Calculated properties

Within PET-MAD-S 1.6+D3(BJ) (machine-learned potential), cubic InP (space group F-43m) is found to have an average volume per atom of 25.4 A^3/atom. In experiments on it, the volume is 25.27 Å³/atom (diffraction).
Within PBEsol, a neutral Pt vacancy in PtNiCuAl2 (space group P3m1) (30-atom host supercell) is found to have a mean outward NN displacement Δr around the defect of -0.079 Å and a largest displacement magnitude among host-lattice atoms of 0.314 Å.
A (010)-oriented surface of Ga3As2Sb (space group Imm2) (slab thickness = 6.2 Å) was studied in PBEsol, where its mean nearest-neighbor separation equals 2.488 Å, its extent of the slab's atomic coordinates along the surface normal equals 4.581 Å and its smallest interatomic separation equals 2.456 Å.
Zn2SeTe (space group P-4m2) was studied in PBEsol, where its a-axis length equals 4.142 Å and its unit-cell edge length c equals 5.830 Å.
Within r2SCAN, a (11-20)-oriented surface of Rb2PdC2 (space group P-3m1) (slab thickness = 5.3 Å) is found to have a surface energy σ of 0.26 J/m2.
A (100)-oriented surface of Hf4CN2 (space group I4/mmm) (slab thickness = 8.9 Å) was studied in PET-OMat-S (machine-learned potential), where its surface energy σ equals 1.56 J/m2.
Within PBE, a (010)-oriented surface of Fe3CoPtNi (space group Amm2) (slab thickness = 3.7 Å) is found to have a density of states N(E) averaged over approximately E_F ± 0.2 eV of 1.225 states/eV per atom, a spin polarisation near the Fermi level of -72.77 % and a highest spin magnetic moment among all atomic sites of 3.001 μ_B.
A (0001)-oriented surface of K3P (space group P6_3/mmc) (slab thickness = 19.4 Å) was studied in LDA, where its ionization energy equals 2.29 eV.
A neutral Ge vacancy (site 5 of 5) in Sn2Ge5Si5 (space group P3m1) (36-atom host supercell) was studied in HSE06 (remark: doubtful: the moment doesn't fit the electron count, so bands are partly filled on this k-mesh), where its calculated gap between the highest occupied and lowest unoccupied levels equals 0.000 eV, its total spin moment per cell equals 0.998 μ_B and its highest spin magnetic moment among all atomic sites equals 0.064 μ_B.
A neutral Ta-on-Mo antisite in TaMoTe4 (space group P-6m2) (24-atom host supercell) was studied in rev-vdW-DF2, where its mean outward NN displacement Δr around the defect equals 0.034 Å and its largest displacement magnitude among host-lattice atoms equals 0.034 Å.
Within PBEsol, a (11-20)-oriented surface of RuIrSi4 (space group R-3m) (slab thickness = 7.6 Å) is found to have a density of states N(E) averaged over approximately E_F ± 0.2 eV of 0.481 states/eV per atom.
A (100)-oriented surface of BaZnOS (space group Cmcm) (slab thickness = 7.8 Å) was studied in revTPSS, where its ionization energy equals 4.52 eV.
A (100)-oriented surface of LaCu2Ge2 (space group I4/mmm) (slab thickness = 6.4 Å) was studied in rev-vdW-DF2, where its work function Φ equals 4.02 eV.
Within PBE, Li6CoCl8 (space group I4/mmm) (remark: doubtful) is found to have a density of states N(E) averaged over approximately E_F ± 0.4 eV of 0.257 states/eV per atom and a spin polarisation near the Fermi level of -99.38 %.
Li2MgSnGe2 (space group R3m) was studied in PET-MAD-S 1.6 (machine-learned potential), where its K_0 equals 43 GPa.
Within PBE, Pt4GeSi3 (space group Pm) is found to have a density of states N(E) averaged over approximately E_F ± 0.4 eV of 0.263 states/eV per atom.
A neutral S vacancy (site 3 of 7) in NbMo3S7Se (space group P3m1) (36-site supercell, all Δμ = 0 relative to the elemental phases) was studied in PBE+D3(BJ), where its energy of formation equals 3.39 eV.
Within MACE-MPA-0 (machine-learned potential), La5YTa2O14 (space group C2/m) is found to have an average volume per atom of 15.0 A^3/atom.
A (110)-oriented surface of beta-GaN (slab thickness = 9.6 Å) was studied in PBE, where its ionization energy equals 5.76 eV. Experiment gives GaN (P63mc) an ionisation energy of 7.5 eV (p-type; sum of electron affinity and band gap).
Within vdW-DF, CsK2RbN2O16Br2 (space group C222) is found to have a formation energy of -0.46 eV/atom.
W4S5Te3 (space group Cm) was studied in PBE+D3(BJ), where its mean W–neighbor distance (3 nearest neighbors) equals 2.407 Å.
Si-site In in willemite-II Si3N4 (space group I-43d) (1 in every 12 substituted) was studied in rSCAN (remark: doubtful: it includes the strain energy of another functional's geometry), where its ΔE_sub equals 4.97 eV.
In2AlGaP3As (space group Pmm2) was studied in PBE (remark: doubtful), where its average ε_∞ equals 10.98 and its directionally averaged long-wavelength refractive index equals 3.313.
Within HSE06@PBE, Ga2TeSe (space group P-3m1) is found to have a calculated band gap E_g of 1.00 eV. When GaTe0.5Se0.5 (alloy, monoclinic, C2/m) is measured, the band gap is 1.8 eV (nanostructure, photoluminescence).